{"compound": "Mo2Ni5Pt5", "space_group": "C2/m", "method": "r²SCAN", "mean atomic volume [Å³ per atom]": 13.4}
{"compound": "GdMgRbTe3", "space_group": "Cmcm", "method": "r²SCAN+rVV10", "mean atomic volume [Å³ per atom]": 35.7}
{"compound": "Au2CNV4", "space_group": "P-3m1", "method": "r²SCAN", "mean atomic volume [Å³ per atom]": 12.3}
{"compound": "Mn2Pd9Rh", "space_group": "P4/mmm", "method": "r²SCAN", "mean atomic volume [Å³ per atom]": 14.8}
{"compound": "Br2C12F8N2", "space_group": "P21/c", "method": "r²SCAN+rVV10", "mean atomic volume [Å³ per atom]": 13.0, "measured": "volume = 13.56 Å³/atom (100 K, diffraction)"}
{"compound": "La7Ru2Ge2", "space_group": "Imm2", "method": "r²SCAN", "mean atomic volume [Å³ per atom]": 28.5}
{"compound": "AsFRhSr", "space_group": "P4/nmm", "method": "r²SCAN", "mean atomic volume [Å³ per atom]": 18.4}
{"compound": "C26H34N4", "space_group": "P-1", "method": "r²SCAN+rVV10", "mean atomic volume [Å³ per atom]": 7.8, "measured": "volume = 8.30 Å³/atom (173 K, diffraction)"}
{"compound": "NSSc4", "space_group": "C2/m", "method": "r²SCAN", "mean atomic volume [Å³ per atom]": 18.4}
{"compound": "Ta2FeNiSn2", "space_group": "I-42d", "method": "r²SCAN", "mean atomic volume [Å³ per atom]": 17.5}
{"compound": "LaMo2O8Y", "space_group": "I-4", "method": "r²SCAN+U", "mean atomic volume [Å³ per atom]": 13.3}
{"compound": "In2Sn3Sr", "space_group": "C2/c", "method": "r²SCAN", "mean atomic volume [Å³ per atom]": 28.5}
{"compound": "Au2Se3 (gold(III) selenide)", "space_group": "C2/c", "method": "r²SCAN+rVV10", "mean atomic volume [Å³ per atom]": 24.6}
{"compound": "DyPd2Si2", "space_group": "I4/mmm", "method": "r²SCAN", "mean atomic volume [Å³ per atom]": 16.9}
{"compound": "AgBr6KMo", "space_group": "C2/c", "method": "r²SCAN+U+rVV10", "mean atomic volume [Å³ per atom]": 32.2}
{"compound": "Ta2Ru3Pt3", "space_group": "Pmmm", "method": "r²SCAN", "mean atomic volume [Å³ per atom]": 14.9}